DFT results

GW (G0W0 from PBEsol) run on ordered CuGa0.5Al0.5O2 (C2/m, No. 12) finished: calculated smallest direct gap = 2.493 eV
HSE06@PBE run on ordered In0.5Ga0.25Al0.25As (Cm, No. 8) finished: calculated smallest direct gap = 0.898 eV
HSE06@PBE run on BaPbZr2O6 (Pmm2, No. 25) finished: calculated smallest direct gap = 4.910 eV
HSE06@PBE run on CaSnO3 (R3m, No. 160) finished: calculated smallest direct gap = 4.575 eV
PBEsol run on HfS2, sheet, on the lattice of PtS2 finished: calculated smallest direct gap = 1.955 eV
HSE03 run on Na2MgPbO4 (I-4m2, No. 119), pressure: 3 GPa finished: calculated smallest direct gap = 2.702 eV
PBE0 run on ordered Hf0.5Zr0.5Br2Cl2 (P2, No. 3) finished: calculated smallest direct gap = 4.803 eV
PBE run on CdZnNbVO7 (P1, No. 1), -2% (001) biaxial strain finished: calculated smallest direct gap = 2.925 eV
HSE06@PBE run on MgCd2ZnS4 (Cm), on the lattice of MgCd2ZnSe4 finished: calculated smallest direct gap = 2.201 eV
HSE06@PBE run on ordered Ge0.5Si2.5N4 (I-4, No. 82) finished: calculated smallest direct gap = 5.369 eV
LAK run on Sr2SnTiO6 (Pmm2) finished: calculated smallest direct gap = 3.131 eV
PBEsol run on γ-Ca2SiO4 (Pnma) finished: calculated smallest direct gap = 4.361 eV
LDA run on ordered W0.5Mo0.5SSe (P-6m2, No. 187), +1% (0001) biaxial strain finished: calculated smallest direct gap = 1.025 eV [experimental value: W0.5Mo0.5SSe (alloy, P63/mmc): optical gap = 1.74 eV (nanostructure, UV-Vis absorbance)]
HSE06@PBE run on KAsSiO (R3m, No. 160) finished: calculated smallest direct gap = 1.415 eV
HSE06 run on Li2TiF6 (P4_2/mnm, No. 136) finished: calculated smallest direct gap = 6.697 eV
PBE run on LiSbTi2S6 (R3, No. 146) finished: calculated smallest direct gap = 0.725 eV
PW91 run on Ta2O5 (Cm, No. 8), shear strain of +0.75% between the [001] and [010] directions finished: calculated smallest direct gap = 3.268 eV [experimental value: unstrained Ta2O5 (Amm2): band gap = 4.0 eV (powder, diffuse reflectance)]
HSE06 run on TiO2(B) (C2/m, No. 12), +3.6% uniaxial deformation along [001] finished: calculated smallest direct gap = 4.411 eV [experimental value: unstrained TiO2 (anatase, I41/amd): smallest direct gap = 3.5 eV]
PBEsol0 run on SbPbPO6 (P312) finished: calculated smallest direct gap = 4.842 eV
PBEsol0 run on wurtzite ZnTe (P6_3mc, No. 186) finished: calculated smallest direct gap = 3.026 eV [experimental value: ZnTe (P63mc): band gap = 2.3 eV (nanostructure, micro-photoluminescence of single nanowires at room temperature)]
HSE06 run on SnO, two-dimensional crystal, constrained to the CdO lattice finished: calculated smallest direct gap = 3.179 eV
AM05 run on tetragonal LaOCl (P4/nmm, No. 129), +3% (001) biaxial strain finished: calculated smallest direct gap = 4.367 eV
GW (G0W0 from PBEsol) run on orthorhombic tridymite (SiO2) (C222_1, No. 20), +4.5% uniaxial deformation along [010] finished: calculated smallest direct gap = 8.640 eV [experimental value: unstrained SiO2 (P42/mnm): optical gap = 8.75 eV (single crystal, 290 K, optical absorption threshold)]
RPBE run on ScInGa2O6 (R3, No. 146) finished: calculated smallest direct gap = 2.836 eV